Computed values

[DFT (PBEsol)] LaPtSb (F-43m): isotropic shear modulus μ (Hill approximation) = 33.14 GPa, Young's modulus (Voigt–Reuss–Hill average) = 89.25 GPa, c11 = 167.2 GPa, c12 = 61.91 GPa, c44 = 24.09 GPa
[MACE-MPA-0+D3(BJ) (machine-learned potential)] InPO4 (Cmmm, orthorhombic): volume = 10.1 Å³/atom [experiment: InPO4 (Cmcm): volume = 11.75 Å³/atom (diffraction)]
[r2SCAN+rVV10] SrPbCd2O2S2 (P3m1, trigonal): me* = 0.32 mₑ
[vdW-DF-cx] NiO2 (P63mc, hexagonal), +1.5% biaxial strain parallel to (0001), zero out-of-plane strain (remark: doubtful: it relaxed to a cell whose proportions differ from the given one's by over 8%): lowest zone-centre optic mode frequency (negative when imaginary) = 25.84 1/cm
[DFT-LDA] Ca4LaYN4 (P2/m): DOS near EF (about ±0.4 eV) = 0.213 states/eV per atom
[WC] Cs3Li3Bi2 (R-3m) (remark: doubtful): directional harmonic mean hole mass ⟨1/mh*⟩⁻¹ = 1.117 mₑ
[DFT (PBEsol)] Sc2AsTe (P63/mmc, hexagonal), (0001) biaxial strain, ε = -2%: lowest zone-centre optic mode frequency (negative when imaginary) = 83.65 1/cm
[HSE06+D3] C3S2 (Cmce, orthorhombic), external pressure of 2 GPa: maximum first-shell S–neighbour separation r_max = 1.540 Å, relative volume variation = -19.65 %
[optPBE-vdW] Sr2TiGaN (P4/mmm, tetragonal): volume = 24.0 Å³/atom
[DFT (r2SCAN)] TlLiCu2Br4 (I222): volume = 28.1 Å³/atom
[MACE-MPA-0 (machine-learned potential)] Mg2SnGeO6 (R3, rhombohedral): volume = 10.9 Å³/atom
[r2SCAN+SOC] Cs4PdPtH4 (Cmmm): calculated Eg = 1.34 eV
[MACE-MPA-0 (machine-learned potential)] RbLiCdO2 (C2/m, monoclinic), (001) biaxial strain, ε = +2%: energy relative to the unstrained structure = 3.799 meV per atom, avg. in-plane stress (+ = tension) = 1.740 GPa
[SOGGA] SrHgSi (P63/mmc, hexagonal), +2.4% strain applied along the [0001] axis: energy relative to the unstrained structure = 2.033 meV per atom
[r2SCAN+D3(BJ)] Ti3S3Se2Te (R3, rhombohedral): volume = 21.5 Å³/atom
[MACE-MPA-0 (machine-learned potential)] K2NiF4-type Rb2MgF4 (I4/mmm), +1% uniaxial strain along [100] (remark: without LO-TO splitting): maximum zone-center phonon frequency (no LO-TO splitting) = 406 1/cm
[DFT (PBEsol)] AgBa2TlI6 (R3, rhombohedral): c13 = 16.21 GPa, c33 = 19.28 GPa, c44 = 5.23 GPa, νH = 0.410, polycrystalline longitudinal elastic wave velocity vl = 2.132 km/s, transverse wave speed cT in a polycrystalline solid = 0.831 km/s
[MACE-MPA-0 (machine-learned potential)] AgCaAsO4 (I-4, tetragonal): incompressibility = 40 GPa
[DFT (r2SCAN)] SnGe (Imm2): volume = 28.8 Å³/atom
[AM05] Mn5Hg3S8 (P3m1, trigonal) (remark: not the ground state; doubtful: it includes the strain energy of another functional's geometry): ΔHf = -0.23 eV per atom
[HSE12s] Ge3Si5 (P-4m2), +1.2% biaxial strain in the (110) plane: calculated smallest direct gap = 1.129 eV
[hybrid DFT (HSE06)] SrAuPtSi2 (I-4m2, tetragonal), same cell size and shape as SrAuCuSi2: calculated Eg = 0.00 eV
[DFT (PBEsol)] SrRu2BGe2 (P4/mmm): DOS near EF (about ±0.2 eV) = 0.364 states/eV per atom, isotropic shear modulus μ (Hill approximation) = 89.51 GPa, Young's modulus (Voigt–Reuss–Hill average) = 219.8 GPa, c11 = 337.5 GPa, c12 = 95.03 GPa, c13 = 51.35 GPa
[EAM (force field)] Pt4AgTiCu4 (Pmmm, orthorhombic) (remark: doubtful: it relaxed to a cell whose proportions differ from the given one's by over 8%): volume = 13.8 Å³/atom
[r2SCAN-L] AuCuAl (P3m1, trigonal), same cell size and shape as AuCuZn: DOS near EF (about ±0.2 eV) = 0.255 states/eV per atom, average electron speed at the Fermi level = 10.23 10⁵ m/s
[MACE-MPA-0 (machine-learned potential)] Pb2Sn2SeTe3 (R3m), +0.5% biaxial strain in the (0001) plane: lowest zone-centre optic mode frequency (negative when imaginary) = 22.91 1/cm
[M06-2X] TiSi2C3 (P3m1, trigonal): calculated smallest direct gap = 4.177 eV
[r2SCAN+rVV10] Zr2SSe2Te (P3m1): volume = 26.2 Å³/atom
[DFT (r2SCAN)] Ti2RhAl5 (Cmmm, orthorhombic): D_calc = 4.601 g/cc, average nearest-neighbor distance = 2.685 Å, cell length a = 7.711 Å, lattice constant b = 7.981 Å, c-axis length = 3.913 Å, avg. NN distance at the Rh site (12 neighbors) = 2.765 Å
[hybrid DFT (HSE06)] ReCoB2 (Amm2, orthorhombic): ΔHf = -0.15 eV per atom
[DFT (r2SCAN)] LaInSe2 (R3m, rhombohedral): volume = 32.3 Å³/atom
[DFT (r2SCAN)] Mg3ZnO4 (P3m1), -0.75% biaxial strain in the (0001) plane: energy relative to the unstrained structure = 1.166 meV per atom, avg. in-plane stress (+ = tension) = -1.956 GPa